Computed values

* zinc-blende BP in F-43m, -0.5% uniaxial strain along [110]: DFT-PBEsol lowest zone-centre optic mode frequency (negative when imaginary) 810.3 cm⁻¹, lattice thermal conductivity at 300 K, averaged over x, y and z 520.3 W/m·K, mean phonon thermal conductivity κ_ph at 300 K, excluding phonon-isotope scattering 583.9 W/m·K [measured: unstrained BP (F-43m): thermal conductivity = 350 W/(m K) (300 K)]
* InN (indium nitride), -1.2% biaxial strain in the (0001) plane: DFT-PBEsol unit-cell edge length a 3.489 Å, c lattice constant 5.757 Å, mass density 7.050 g/cm^3, mean nearest-neighbor separation 2.141 Å, shortest In nearest-neighbour distance 2.141 Å, longest In bond length in the first coordination shell 2.154 Å [measured: InN (hexagonal, P63mc): a = 3.548 Å (unstrained); unstrained InN (wurtzite, P63mc): density = 6.88 g/cm³ (300 K)]
* ZnTe (zinc telluride) in P6₃/mmc, #194: DFT (LDA) average DOS within approximately ±0.4 eV of the Fermi level 0.312 states/eV per atom, ΔE relative to the WZ phase 249.4 meV/atom
* NaBiSe2 in R-3m: PET-OMAD-S (machine-learned potential) elastic stiffness c44 24.02 GPa, polycrystalline Poisson's ratio ν (Hill average) 0.251, v_L (polycrystal) 3.240 km s⁻¹, polycrystalline transverse sound velocity 1.867 km s⁻¹, Θ_D (elastic) 207.3 K
* Li₂O (lithium oxide) in Fm3̄m, #225, at 4 GPa: DFT (LDA) volume 7.3 Å³ per atom [measured: Li2O (Fm-3m) at ambient pressure: volume = 8.23 Å³/atom (diffraction)]
* ordered In₀.₂₅Ga₀.₅Al₀.₂₅As in P4̄m2, #115: PBE+D3 volume 24.7 Å³ per atom
* W-Ir-Ti compound WIr₂Ti in P4/mmm, #123: DFT-PBEsol (remark: without LO-TO splitting) highest optical phonon frequency at Γ 267 cm⁻¹
* hcp hafnium: DFT-PBEsol (remark: doubtful) mean Fermi velocity ⟨v_F⟩ 3.696 10⁵ m/s
* loellingite iron diarsenide, +3% uniaxial strain along [100], other dimensions held: DFT-PBEsol elastic strain energy 12.94 meV/atom, axial stress under uniaxial loading (tensile positive) 9.262 GPa
* hexagonal sodium phosphide in P6₃/mmc, #194, -2% biaxial strain in the (0001) plane: HSE06@PBE theoretical band gap E_g 1.22 eV
* AlSb (aluminum antimonide), +1.5% uniaxial strain along [001]: PBEsol+SOC elastic strain energy 1.095 meV/atom, axial stress under uniaxial loading (tensile positive) 0.823 GPa
* ordered AlP₀.₅Sb₀.₅ in P4̄m2, #115, +1.5% uniaxial strain along [001], other dimensions held: DFT (LDA) directionally averaged hole effective mass (harmonic mean) 0.230 m_e, elastic strain energy 1.694 meV/atom, axial stress under uniaxial loading (tensile positive) 1.530 GPa